HSEsol run on A15 Cr3Ga in Pm-3n (remark: in its own antiferromagnetic order) finished: magnetization M = 0.0 μ_B/atom
MS2 run on BaCuTeF in P4/nmm finished: volume = 23 Å³/atom
HSEsol run on aluminate sodalite WAl6Ca4O16 in I-43m finished: shear modulus (isotropic average) = 36.9 GPa, isotropic Young's modulus = 97.6 GPa, polycrystalline Poisson's ratio ν = 0.323, elastic tensor component C11 = 117 GPa, elastic tensor component C12 = 78.9 GPa, elastic tensor component C13 = 78.9 GPa
r²SCAN run on copper metaborate in I-42d finished: unit-cell parameter a = 11.483 Å, lattice constant c = 5.626 Å [lab value: a = 11.506, c = 5.644 Å (tetragonal)]
rev-vdW-DF2 run on Hg3Se2Br2 in C2/m finished: enthalpy of formation = -0.3 eV per atom
GGA-PBE run on alpha-molybdenum disilicide finished: enthalpy of formation = -0.5 eV per atom [lab value: formation enthalpy = -131 kJ/mol (298 K, thermochemical tables)]
LDA run on cerium tetraboride in P4/mbm finished: magnetization M = 0.0 μ_B/atom
LAK run on Ga3Nd3Ge2O10S3 in P-62c finished: unit-cell parameter a = 10.157 Å, lattice constant c = 7.429 Å [lab value: a = 10.016, c = 7.337 Å (hexagonal, single crystal)]
an optimally tuned hybrid run on Pr2Te4O11 in C2/c, on the r2SCAN structure (remark: 4f levels left out) finished: calculated minimum vertical gap between the valence and conduction bands = 5.46 eV
LAK run on half-Heusler niobium iron antimonide finished: bulk modulus = 166 GPa
vdW-DF2 run on molybdenum diiodide in Cmce finished: volume = 39 Å³/atom [lab value: volume = 34.64 Å³/atom (diffraction)]
MS2 run on CsCl-type RuTi finished: volume = 14 Å³/atom [lab value: volume = 14.42 Å³/atom (diffraction)]